Calculated properties

Q: What does PBE give for a sheet of MnFePBr?
A: The magnetization M is 0.93 μB per atom.

Q: What does LDA give for rhombohedral Li2TaNbO6 [R3, No. 146]?
A: The calculated smallest direct gap is 3.522 eV.

Task: estimate the PBE result for a freestanding sheet of CoFePBr (lattice fixed to that of MnFePBr).
Answer: magnetization M 0.87 μB per atom

Task: estimate the PBE result for YSc2N3 [C2/m] (+0.5% biaxial strain in the (001) plane) (remark: without LO-TO splitting).
Answer: ω_max(Γ) 594 cm-1

Q: What does PBE give for monoclinic TaNb2AsP2 [Cm, No. 8] (-1% [100] uniaxial strain)?
A: The E_strain is 1.077 meV atom⁻¹ and the applied uniaxial stress (σ > 0 for tension) is -1.961 GPa.

Task: estimate the TPSS result for rutile GeO2 [P42/mnm, No. 136] (6 GPa).
Answer: lowest zone-center optical phonon frequency (negative if imaginary) 128.5 cm-1

Task: estimate the PBE result for RhCu2Al6 [C2/m] (at 10 GPa) (remark: doubtful).
Answer: density of states N(E) averaged over approximately EF ± 0.2 eV 0.269 states/eV per atom

Q: What does GFN1-xTB (tight binding) give for orthorhombic Al4PAs2Sb [Pmm2, No. 25] (lattice fixed to that of Ga4PAs2Sb)?
A: The lowest zone-center optical phonon frequency (negative if imaginary) is 42.33 cm-1.

Task: estimate the r2SCAN result for Ni3Cu3Sn2 [Pm] (at 9 GPa).
Answer: density of states N(E) averaged over approximately EF ± 0.2 eV 0.453 states/eV per atom

Task: estimate the HSE06@PBE result for hexagonal PF5 [P63/mmc, No. 194] (shear strain of +2.25% between the [1-100] and [0001] directions).
Answer: calculated smallest direct gap 10.09 eV

Q: What does PBEsol give for calcite-type InBO3?
A: The ρ is 5.484 g cm⁻³, the ⟨dNN⟩ is 1.540 Å, the unit-cell parameter a is 4.856 Å, the c is 15.45 Å and the mean In-site bond distance (CN = 6) is 2.171 Å.
Experimentally, it has a = 4.822, c = 15.438 Å (296 K, diffraction).

Q: What does PBE give for rhombohedral Sb (under biaxial strain of +2% in the (0001) plane, other dimensions fixed)?
A: The lowest zone-center optical phonon frequency (negative if imaginary) is 97.29 cm-1.

Q: What does PBE give for rhombohedral Mn3FeGe4 [R3, No. 146] (6 GPa)?
A: The volume strain εV is -3.564 %.

Q: What does PBE give for monoclinic ordered Cs0.5Rb0.5I4 [Pc, No. 7] (under biaxial strain of +2% in the (001) plane, other dimensions fixed)?
A: The ⟨dNN⟩ is 3.107 Å, the d_min(I–first shell) is 2.833 Å and the longest I–neighbour distance in the first coordination sphere is 3.274 Å.

Q: What does PBEsol give for zinc-blende SiGe [F-43m]?
A: The harmonic average of the effective mass of holes over crystal directions is 0.144 m₀.

Q: What does PBEsol give for monoclinic Pt3IrSi4 [Pm, No. 6]?
A: The density of states N(E) averaged over approximately EF ± 0.2 eV is 0.245 states/eV per atom.

Q: What does rev-vdW-DF2 give for SnHfO3 [R-3] (-1.5% biaxial strain in the (0001) plane)?
A: The volume per atom is 17.0 Å^3/atom.

Task: estimate the PBEsol result for monoclinic NaOH (under biaxial strain of +2% in the (001) plane, other dimensions fixed).
Answer: calculated smallest direct gap 2.888 eV

Task: estimate the GFN1-xTB (tight binding) result for GeSi4C [P3m1].
Answer: c33 203.8 GPa, c44 36.63 GPa, Poisson's ratio (Voigt–Reuss–Hill average) 0.404 and Vickers hardness (empirical model) 2.659 GPa

Q: What does PBEsol give for a sheet of Sn2Ge2Se5S3 (-2.4% biaxial strain in its plane)?
A: The calculated bandgap is 0.20 eV.

Q: What does PBE give for monoclinic NaLiVO2 [Cm, No. 8] (+1.5% [010] uniaxial strain)?
A: The density of states N(E) averaged over approximately EF ± 0.4 eV is 0.470 states/eV per atom, the largest single-site spin moment (m_max) is 1.796 μ_B, the E_strain is 1.376 meV atom⁻¹ and the applied uniaxial stress (σ > 0 for tension) is 2.437 GPa.

Q: What does revPBE give for tetragonal LiInTe2 [P-4m2, No. 115]?
A: The c13 is 16.79 GPa, the c33 is 30.15 GPa and the c44 is 12.28 GPa.

Task: estimate the GW (G0W0 from PBE) result for 3R-WS2.
Answer: calculated bandgap 1.28 eV
Experimentally, it has an optical gap of 2.07 eV (3R).

Q: What does rev-vdW-DF2 give for Mg2CuO2Cl2 [I4/mmm]?
A: The ρ is 3.403 g cm⁻³, the ⟨dNN⟩ is 2.222 Å, the unit-cell parameter a is 3.718 Å, the c is 15.18 Å and the mean Mg-site bond distance (CN = 4) is 2.316 Å.

Task: estimate the PBE+D3(BJ) result for trigonal ReSTe [P3m1, No. 156].
Answer: density of states N(E) averaged over approximately EF ± 0.4 eV 0.709 states/eV per atom

Task: estimate the PET-OMAD-S (machine-learned potential) result for monoclinic CdHgIn2Al2O8 [Pm, No. 6] (ε_biax = -1.6% in the (001) plane).
Answer: volume per atom 12.1 Å^3/atom

Task: estimate the r2SCAN result for monoclinic Zr2WMoN4 [Cm, No. 8] (ε_biax = +0.5% in the (001) plane).
Answer: density of states N(E) averaged over approximately EF ± 0.2 eV 0.284 states/eV per atom, E_strain 0.959 meV atom⁻¹ and average in-plane normal stress (+ tensile, − compressive) 3.123 GPa

Task: estimate the PBE result for tetragonal ordered Mg0.2Cd0.8O [I-4m2, No. 119] (remark: doubtful: it includes the strain energy of another functional's geometry).
Answer: formation energy per atom -1.22 eV atom⁻¹

Task: estimate the PBEsol result for Rb2AgPO4 [P21/m].
Answer: volume per atom 16.3 Å^3/atom

Q: What does PBEsol give for rhombohedral Zr3CN [R3c, No. 161]?
A: The density of states N(E) averaged over approximately EF ± 0.2 eV is 0.741 states/eV per atom.

Q: What does r2SCAN give for cubic Mg2Ge?
A: The calculated bandgap is 0.42 eV.
As measured, Mg2Ge (Fm-3m) has a band gap of 0.54 eV (polycrystal).

Task: estimate the LDA result for HfCo4Al8 [I4/mmm].
Answer: density of states N(E) averaged over approximately EF ± 0.4 eV 0.624 states/eV per atom